Calculated properties

Within r²SCAN, Co3PtGe4 (C2/m) is found to have a calculated density of 9.951 g/cm3, a mean NN distance of 2.400 angstrom, a lattice constant a of 11.75 angstrom, a lattice constant b of 3.783 angstrom, a lattice constant c of 5.061 angstrom and a β (conventional cell) of 100.6 °. Within HSE06, monoclinic LiGeBiSe3 (Cm, No. 8) is found to have a calculated density of 5.976 g/cm3, a mean NN distance of 2.682 angstrom, a lattice constant a of 14.34 angstrom, a lattice constant b of 8.142 angstrom, a lattice constant c of 10.01 angstrom and a β (conventional cell) of 90.35 °. Within PBEsol, monoclinic FeNO4 (C2, No. 5) is found to have a calculated density of 3.096 g/cm3, a mean NN distance of 1.460 angstrom, a lattice constant a of 6.568 angstrom, a lattice constant b of 6.668 angstrom, a lattice constant c of 6.556 angstrom and a β (conventional cell) of 90.40 °. Within r²SCAN, tetragonal NiAuSn4 (P4/mmm, No. 123) is found to have a calculated density of 8.887 g/cm3, a mean NN distance of 2.765 angstrom, a lattice constant a of 4.534 angstrom, a lattice constant c of 6.640 angstrom and an average nearest-neighbor distance at the 9-coordinate Sn site of 3.017 angstrom. Within HSE06, Cd2BiSbO6 (R-3) is found to have a calculated density of 7.872 g/cm3, a mean NN distance of 2.074 angstrom, a lattice constant a of 5.763 angstrom, a lattice constant c of 14.34 angstrom and an average nearest-neighbor distance at the 6-coordinate Cd site of 2.414 angstrom. Within r²SCAN, In2B2As3Bi (Fmm2) is found to have a calculated density of 6.370 g/cm3, a mean NN distance of 2.282 angstrom, a lattice constant a of 6.811 angstrom, a lattice constant b of 8.012 angstrom, a lattice constant c of 13.09 angstrom and an average nearest-neighbor distance at the 2-coordinate Bi site of 2.636 angstrom. Within PBEsol, NiIn2O4 (Imma) is found to have a calculated density of 6.767 g/cm3, a mean NN distance of 2.086 angstrom, a lattice constant a of 6.203 angstrom, a lattice constant b of 6.348 angstrom, a lattice constant c of 8.782 angstrom and a d_avg (In site to first-shell neighbours) of 2.130 angstrom. Within r²SCAN, monoclinic Cu2HgSc2S5 (Cm, No. 8) is found to have a calculated density of 4.390 g/cm3, a mean NN distance of 2.361 angstrom, a lattice constant a of 20.65 angstrom, a lattice constant b of 4.009 angstrom, a lattice constant c of 5.464 angstrom and a β (conventional cell) of 104.8 °. Within r²SCAN, orthorhombic K3AuGe4 (Pmmn, No. 59) is found to have a calculated density of 4.140 g/cm3, a mean NN distance of 2.840 angstrom, a lattice constant a of 6.690 angstrom, a lattice constant b of 11.89 angstrom, a lattice constant c of 6.098 angstrom and an average nearest-neighbor distance at the 12-coordinate K site of 3.673 angstrom. In experiments on it, a = 6.655, b = 11.911, c = 6.081 Å (diffraction, on the paper's own axes). monoclinic Sn3PtS2Se6 (P2/m, No. 10) was studied in HSE06+D3, where its calculated density equals 6.133 g/cm3, its mean NN distance equals 2.576 angstrom, its lattice constant a equals 6.459 angstrom, its lattice constant b equals 3.729 angstrom, its lattice constant c equals 12.25 angstrom and its β (conventional cell) equals 91.12 °. Within r²SCAN, ZrIrCuAl (P4/nmm) is found to have a calculated density of 9.949 g/cm3 and a mean NN distance of 2.622 angstrom. orthorhombic Cu2GaMnSe4 (Ama2, No. 40) was studied in PBEsol (remark: not the ground state), where its calculated density equals 5.494 g/cm3, its mean NN distance equals 2.383 angstrom, its lattice constant a equals 7.824 angstrom, its lattice constant b equals 7.805 angstrom and its lattice constant c equals 11.24 angstrom. PdPtNiGa (P4/nmm) was studied in PBEsol, where its calculated density equals 13.34 g/cm3, its mean NN distance equals 2.610 angstrom, its lattice constant a equals 3.939 angstrom, its lattice constant c equals 6.902 angstrom and its average nearest-neighbor distance at the 12-coordinate Pd site equals 2.668 angstrom. hexagonal ZnSe (P63/mmc, No. 194) was studied in PBEsol, where its calculated density equals 5.390 g/cm3, its mean NN distance equals 2.410 angstrom, its lattice constant a equals 4.174 angstrom, its lattice constant c equals 5.896 angstrom and its average nearest-neighbor distance at the 3-coordinate Se site equals 2.410 angstrom. In the lab, ZnSe (zincblende, F-43m) shows a density of 5.3 g/cm³ (300 K). tetragonal Cs2CdGeO4 (I-4, No. 82) was studied in PBEsol, where its calculated density equals 5.565 g/cm3, its mean NN distance equals 2.138 angstrom, its lattice constant a equals 6.184 angstrom, its lattice constant c equals 8.034 angstrom and its average nearest-neighbor distance at the 4-coordinate Cs site equals 3.021 angstrom. Within HSE06, pyrochlore Bi2Sn2O7 (Fd-3m, No. 227) (+1% biaxial strain in the (110) plane) is found to have a calculated density of 8.449 g/cm3, a mean NN distance of 2.129 angstrom, a minimum distance from Bi to its nearest neighbors of 2.301 angstrom, a d_max from Bi to its first coordination shell of 2.620 angstrom and a strain component in the direction normal to (110) of -0.835 %.